Computed values

r2SCAN gives LaNa₃O₄ (P6₃/mmc) an E_f of -1.98 eV/atom.
r2SCAN predicts that In₂Ni₃ (Pmma) has an E_f of -0.11 eV/atom.
G0W0 from r2SCAN gives Br₂InK (Pnma) a calculated minimum direct gap minus fundamental gap from G0W0, excluding exciton binding of 0.06 eV.
r2SCAN+rVV10 predicts that PbThF6 (Pmc21) has a hydrolysis energy (forming HF) of 1.07 eV per H₂O.
PBE gives beta-GdH₂ a largest atomic magnetic moment of 6.81 μ_B, a Js of 0.00 T, an absolute value of the spin polarization at EF of 0.0 % and an energy by which FM order is favored over the best competing order of -9 meV per magnetic atom.
r2SCAN predicts that La6NiSn2 (Immm) has a density of 6.49 g/cm^3, an energy relative to the most stable decomposition products of 87 meV/atom, an atomisation energy per atom of 4.34 eV/atom and a total density of states (TDOS) at EF of 1.03 per eV per atom.
r2SCAN predicts that beta-GeO₈P₂Sr has a density of 3.97 g/cm^3, an energy relative to the most stable decomposition products of -23 meV/atom and an atomisation energy per atom of 5.48 eV/atom.
r2SCAN+U predicts that FeGe₂O₇Sc (C2) has a calculated minimum direct band gap of 3.03 eV.
PBE predicts that C₄Nb₅S (R3̄m) has a cell volume per atom of 13.4 Å^3/atom.
r2SCAN+U gives Al₂FeLi₃O₆ (C2/m) (remark: the magnetic order is undecided) a largest atomic magnetic moment of 3.99 μ_B, a Js of 0.00 T and an energy by which FM order is favored over the best competing order of 0.0 meV per magnetic atom.
r2SCAN+rVV10 gives Co3O2(BO3) (Pbam) a cell volume per atom of 9.0 Å^3/atom. In the lab, it shows a volume of 9.17 Å³/atom (diffraction).
HSE06 gives Cd₂Te₃Zn (R3m) a calculated energy gap of 1.55 eV.
r2SCAN gives Cr₃KS₅ (C2/m) a cell volume per atom of 19.6 Å^3/atom.
PBE gives Cl₅CsLi₄ (P2/m) a cell volume per atom of 21.7 Å^3/atom.
r2SCAN predicts that Bi₂CuPr (P4/nmm) (remark: 4f levels left out) has a calculated energy gap of 0.00 eV.
PBE predicts that cubic TiS2 (Fd-3m) has a cell volume per atom of 19.8 Å^3/atom. Experimentally, TiS2 (C2/m) has a volume of 39.12 Å³/atom (diffraction).
PBE gives Cs2SiTe3 (C2/m) (no spin) a cell volume per atom of 48.1 Å^3/atom.
r2SCAN+rVV10 predicts that orthorhombic CaCsI₃ has an E_f of -1.84 eV/atom.
r2SCAN+rVV10 gives Cu₂Mn₄SnTi (Amm2) a density of 7.19 g/cm^3, an atomisation energy per atom of 3.87 eV/atom and a total density of states (TDOS) at EF of 0.54 per eV per atom.
r2SCAN gives CsCuS₃Zr (Cmcm) a calculated minimum direct band gap of 0.87 eV. Measurements on it find a band gap of 1.42 eV (diffuse reflectance).
HSEsol gives PbAs2O6 (P-31m) an E_f of -1.38 eV/atom.
PBE predicts that GdSiZn (P6̄m2) has a net magnetization of 2.41 Bohr magnetons per atom.
r2SCAN gives Zr3Be2C4 (R-3m) an E_f of -0.71 eV/atom.
HSE06 gives BaBiHgRb (F4̄3m) a calculated energy gap of 1.06 eV.
r2SCAN+rVV10 gives BiLi₅S₄ (Aem2) a calculated minimum direct band gap of 1.25 eV.
r2SCAN+rVV10 predicts that BiGa₄InSb₄ (I4̄) has a cell volume per atom of 30.2 Å^3/atom.
r2SCAN gives Mg3IrO6 (R-3) a net magnetization of 0.00 Bohr magnetons per atom.
HSE06+D3 gives BeBr₄Pt (C2/c) an E_f of -0.63 eV/atom.
HSE06 predicts that BaPdS₄Se₂ (P4₂/m) has a calculated energy gap of 1.22 eV.
r2SCAN predicts that MgThN2 (I41/amd) (no spin) has a calculated minimum direct band gap of 1.50 eV.
PBE gives LaGd2Fe (Pnma) a largest atomic magnetic moment of 7.06 μ_B, a Js of 1.53 T and an absolute value of the spin polarization at EF of 6 %.
PBE predicts that As₂O₅Si (P4̄2₁m) has an E_f of -1.73 eV/atom.